Within G0W0 and the Bethe-Salpeter equation, for the lowest exciton, which may be dark or indirect, CsSbS2 (space group P21/c, monoclinic) (r2SCAN+rVV10 optimized structure) (remark: estimated for the indirect exciton, with the direct one at 2.76 eV) is found to have a calculated optical gap of 2.60 eV.
Bi2SrO6 (space group P-31m, trigonal) (with r2SCAN cell and atomic positions) was studied in G0W0 and the Bethe-Salpeter equation, for the lowest exciton, which may be dark or indirect (remark: estimated for the indirect exciton, with the direct one at 2.94 eV), where its calculated optical gap equals 2.71 eV. Experimentally, it has an optical gap of 2.0 eV (diffuse reflectance).
Within G0W0 and the Wannier-Mott model, for the lowest exciton, which may be dark or indirect, tetragonal AuCsI3 perovskite (space group I4/mmm, tetragonal) (r2SCAN+rVV10 optimized structure) (remark: with the binding by the Wannier–Mott model) is found to have a calculated optical gap of 0.88 eV. Experimentally, it has a band gap of 1.31 eV.
cotunnite-type lead dibromide (r2SCAN+rVV10 optimized structure) was studied in r²SCAN+rVV10 with independent particles and HSE06's gap, where absorption reaches 1 per μm (remark: by direct transitions alone, 0.12 eV above the indirect gap), where its calculated optical gap equals 4.18 eV. In the lab, it shows a band gap of 4.1 eV (8 K, two-photon excitation spectroscopy).
Within r²SCAN with independent particles and G0W0's gap, where absorption reaches 1 per μm, chalcopyrite cadmium germanium diphosphide (space group I-42d, tetragonal) (with r2SCAN cell and atomic positions) is found to have a calculated optical gap of 1.85 eV. Experimentally, it has a band gap of 1.7 eV (single crystal, absorption edge and electroreflectance).
Within G0W0 and the Bethe-Salpeter equation, for the lowest exciton, which may be dark or indirect, Sn2Na3ClF6 (space group R-3c, rhombohedral) (with r2SCAN cell and atomic positions) (remark: estimated for the indirect exciton, with the direct one at 4.89 eV) is found to have a calculated optical gap of 4.69 eV. Measurements on it find a band gap of 3.88 eV (UV-vis-NIR diffuse reflectance).
Within r²SCAN+rVV10 with independent particles and HSE06's gap, where absorption reaches 1 per μm, SnBaS2 (space group P21/c, monoclinic) (r2SCAN+rVV10 optimized structure) (remark: by direct transitions alone, 0.22 eV above the indirect gap) is found to have a calculated optical gap of 2.60 eV. Measurements on it find a band gap of 2.4 eV (monoclinic).
Within G0W0 and the Bethe-Salpeter equation, for the lowest exciton, which may be dark or indirect, Hg3AsS4Cl (space group P63mc, hexagonal) (with r2SCAN cell and atomic positions) (remark: estimated for the indirect exciton, with the direct one at 2.80 eV) is found to have a calculated optical gap of 2.36 eV. Experiment gives Hg3AsS4Cl (P63mc) an optical gap of 2.41 eV (taken as an indirect gap, at room temperature, from a Tauc plot of absorption, on a single crystal).